DFT results

| crystal | space group | system | theory | remark | highest-frequency Γ mode without LO–TO splitting [cm⁻¹] | measured |
|---|---|---|---|---|---|---|
| Li$_{2}$RbSb | Amm2, #38 | - | GGA-PBEsol | without LO-TO splitting | 420 | - |
| Bi$_{2}$CaHfO$_{6}$ | R3, #146 | (0001) in-plane biaxial strain of -2.4% | MACE-MPA-0 (machine-learned potential) | without LO-TO splitting | 637 | - |
| Hf4Cr | I4/m | - | GGA-PBEsol | without LO-TO splitting | 220 | - |
| Al$_{4}$SrY | F-43m, #216 | (110) in-plane biaxial strain of +0.5% | PET-OMAD-S (machine-learned potential) | without LO-TO splitting | 334 | - |
| MoV2TaC4 | Pmm2 | - | GGA-PBEsol | without LO-TO splitting | 711 | - |
| ordered GaP$_{0.8}$Sb$_{0.2}$ | Imm2, #44 | +1% (100) biaxial strain, out-of-plane dimension fixed | PET-MAD-S 1.6 (machine-learned potential) | without LO-TO splitting | 364 | - |
| AlPt$_{4}$Ti | Cmmm, #65 | (001) in-plane biaxial strain of +1% | GGA-PBEsol | without LO-TO splitting | 362 | - |
| ordered Mo$_{0.5}$W$_{0.5}$SiC$_{2}$ | P3m1, #156 | - | PET-OMAD-S (machine-learned potential) | without LO-TO splitting | 792 | - |
| HfLu$_{2}$O$_{5}$ | C2/c, #15 | in the unit cell of Lu$_{2}$TiO$_{5}$ | GGA-PBEsol | without LO-TO splitting | 791 | - |
| BiLiNa$_{2}$ | P6$_{3}$/mmc, #194 | - | PET-MAD-S 1.6+D3(BJ) (machine-learned potential) | without LO-TO splitting | 306 | - |
| ordered Hf$_{0.5}$Zr$_{1.5}$CAs | P3m1, #156 | - | GGA-PBEsol | without LO-TO splitting | 517 | - |
| Pd$_{5}$Ti$_{3}$ | P4/mmm, #123 | (001) in-plane biaxial strain of +3% | MACE-MPA-0 (machine-learned potential) | without LO-TO splitting | 222 | - |
| CdS$_{4}$Sn$_{3}$ | P4/mmm, #123 | in the unit cell of CdSn$_{3}$Se$_{4}$ | GGA-PBEsol | without LO-TO splitting | 219 | - |
| Br$_{3}$InLi$_{2}$ | P-4m2, #115 | at 4 gigapascals | DFT-LDA | without LO-TO splitting | 479 | - |
| AsCuFSr | P4/nmm, #129 | [100]–[001] shear strain: +1.12% | HSE | without LO-TO splitting | 284 | - |
| Sr3FeCu2O6 | C2/m | on the lattice of Ca3FeCu2O6 | r²SCAN | without LO-TO splitting | 598 | - |
| Ni4N | Pm-3m | -1.2% biaxial strain in the (001) plane | r²SCAN | without LO-TO splitting | 639 | - |
| MoPt$_{2}$ | Immm, #71 | (100) in-plane biaxial strain of +1.6% | HISS | without LO-TO splitting | 178 | - |
| CoSi (cobalt monosilicide) | Pnma, #62 | +1% axial strain along [010] at fixed cross-section | HSE | without LO-TO splitting | 457 | unstrained CoSi (B20 cubic, P213): highest zone-centre phonon 423.4 cm⁻¹ (single crystal, 40 K, inelastic neutron scattering) |
| Rb2VCl3F | Immm | +2.4% uniaxial strain along [001] | r²SCAN | not the ground state; without LO-TO splitting | 370 | - |
| hcp Fe | P63/mmc | +1.5% biaxial strain in the (11-20) plane | DFT-LDA | without LO-TO splitting | 322 | - |
| Cs$_{2}$F$_{5}$MoO | I4mm, #107 | (001) in-plane biaxial strain of -3.6% | PET-OMat-S+D3(BJ) (machine-learned potential) | without LO-TO splitting | 844 | - |
| ordered Zr$_{0.5}$Ti$_{0.5}$RuN$_{2}$ | Pmmm, #47 | - | GGA-PBEsol | without LO-TO splitting | 582 | - |
| Cu$_{2}$LaNi$_{3}$ | P6/mmm, #191 | (0001) in-plane biaxial strain of +2.4% | PET-OMat-S (machine-learned potential) | without LO-TO splitting | 284 | - |
| A15 Ta3Ge | Pm-3n | - | GGA-PBEsol | without LO-TO splitting | 188 | - |
| HgTe | P42/mnm | - | Stillinger-Weber (force field) | without LO-TO splitting | 203 | HgTe (zinc blende, F-43m): highest zone-centre phonon 116 cm⁻¹ (film, 1.5 K, resonant Raman scattering) |
| Cs6Te2SeS | P3 | - | PET-MAD-S 1.6 (machine-learned potential) | without LO-TO splitting | 378 | - |
| Lu$_{2}$Mg | P6$_{3}$/mmc, #194 | - | SevenNet-0 (machine-learned potential) | without LO-TO splitting | 179 | - |
| P$_{3}$PbSbSn$_{2}$Zn | P1, #1 | - | DFT-LDA | without LO-TO splitting | 338 | - |
| ordered Cs$_{0.5}$Na$_{0.5}$H$_{2}$N | Pm, #6 | - | PET-OMAD-S (machine-learned potential) | without LO-TO splitting | 3373 | - |
| As$_{5}$Ga$_{4}$In$_{2}$P | Pmm2, #25 | ε_[001] = -2.4%, uniaxial | HSE | without LO-TO splitting | 365 | - |
| α-titanium | - | +2.4% (10-10) biaxial strain, out-of-plane dimension fixed | r²SCAN | without LO-TO splitting | 147 | - |